DFT results

With DSH, we obtain for monoclinic lanthanum yttrium thallium sulfide (LaYTl2S4) [P2/m] (+1.6% (001) biaxial strain) a computed bandgap of 2.6 eV. Calculations on hexagonal silver niobium boride (AgNb2B6) [P6/mmm] with PBEsol+DMFT yield a computed bandgap of 0.0 eV. With DFT-r2SCAN, we obtain for CaZr2Ru2 [I4/mmm] a computed bandgap of 0.0 eV. With DFT-r2SCAN, we obtain for orthorhombic ordered Al0.625In0.375 [Amm2] (remark: doubtful: it relaxed to a cell whose proportions differ from the given one's by over 8%) a computed bandgap of 0.0 eV. Calculations on cubic intermetallic Hf6AuSn [Pm-3] with r2SCAN+SOC yield a computed bandgap of 0.0 eV. Calculations on monoclinic FH2K2Na [Cm] (+1.2% (001) biaxial strain) with DFT-HSE06 yield a computed bandgap of 4.3 eV. Calculations on tetragonal zirconium lead oxide (ZrPbO4) [I4_1/a] with DFT-HSE06 yield a computed bandgap of 3.0 eV. With HISS, we obtain for Cu2InAlSe2S2 [P1] a computed bandgap of 2.4 eV. Calculations on Cd4Zn3S5Te2 [R3m] (at 1.5 GPa) with DFT-HSE06 yield a computed bandgap of 0.5 eV. Calculations on CrSnO2 [P63/mmc] (+1.5% biaxial strain in the (11-20) plane) with HISS yield a computed bandgap of 0.0 eV. Calculations on monoclinic ClPSe [P2_1/m] with DD-r2SCANH yield a computed bandgap of 1.1 eV. When ScVO4 (I41/amd) is measured, the optical gap is 3.49 eV (77 K, lowest band of the luminescence excitation spectrum). With DD-RSH-CAM, we obtain for zircon-type scandium vanadate a computed bandgap of 5.4 eV. Calculations on tetragonal cesium azide [P4/mmm] with HSE06@PBE yield a computed bandgap of 4.9 eV. With DFT-PBEsol, we obtain for tetragonal intermetallic Zr3RuPt2 [P4/mmm] a computed bandgap of 0.0 eV. With DFT (LDA), we obtain for cubic potassium scandium ruthenium oxide (K2ScRuO6) [Fm-3m] (at the lattice parameters of K2LaRuO6) a computed bandgap of 0.0 eV. Calculations on monoclinic ordered Cu2CdSi0.5Ge0.5S4 [Pm] with DD-r2SCANH yield a computed bandgap of 2.1 eV. With DFT-HSE06, we obtain for rhombohedral ordered Ge0.75Si0.25O2 [R-3] (at the lattice parameters of Sn3SiO8) a computed bandgap of 1.0 eV. With SG4, we obtain for monoclinic rubidium lithium thorium oxide (Rb2Li2ThO4) [C2/m] a computed bandgap of 3.6 eV. As measured, LaCuOS (P4/nmm) has a band gap of 3.1 eV. Calculations on tetragonal lanthanum copper oxysulfide [P4/nmm] with DFT-HSE06 yield a computed bandgap of 2.9 eV. With DFT-PBEsol, we obtain for trigonal As3In6P2Sb [P3m1] a computed bandgap of 0.0 eV. Measurements on unstrained V2O5 (orthorhombic layered (Pmmn)) find an optical gap of 2.24 eV (optical transmission). Calculations on orthorhombic vanadium(V) oxide [Pmmn] (+0.75% shear, axes [010] and [100]) with DFT-HSE06 yield a computed bandgap of 3.4 eV. With rev-vdW-DF2, we obtain for AgCuHgGeTe4 [I-4] a computed bandgap of 0.0 eV. With TM, we obtain for monoclinic intermetallic Ag4In [C2/m] a computed bandgap of 0.0 eV. Calculations on cubic strontium ruthenium indium oxide (Sr2RuInO6) [Fm-3m] (at the lattice parameters of Sr2RuAlO6) with HSE12s yield a computed bandgap of 2.8 eV. Calculations on TiVPd8 [P4/m] with HSEsol yield a computed bandgap of 0.0 eV. Calculations on hexagonal AsN2SiTi4 [P-6m2] with DFT-HSE06 yield a computed bandgap of 0.0 eV. Measurements on Zn2SiO4 (willemite, R-3) at ambient pressure find a band gap of 5.4 eV. With DFT-HSE06, we obtain for zinc silicate phase II (under an applied pressure of 9 GPa) a computed bandgap of 5.0 eV. Calculations on wurtzite lanthanum nitride with DFT-PBEsol yield a computed bandgap of 1.0 eV. With QSGW, we obtain for trigonal Al2As2InSb [P3m1] a computed bandgap of 1.5 eV. Calculations on Cd2ZnO3 [Cc] with DFT-HSE06 yield a computed bandgap of 1.3 eV. Calculations on tetragonal rhodium palladium antimonide (Rh2PdSb) [I4/mmm] with DFT-HSE06 yield a computed bandgap of 0.0 eV. Calculations on monoclinic sodium digermanate [C2/m] with PBE0 yield a computed bandgap of 4.6 eV.